First-principles data

Experiment gives TiNi (P21/m) a volume of 13.69 Å³/atom (diffraction). Within PBE, B2 TiNi is found to have an atomic volume of 13.7 Å³/atom.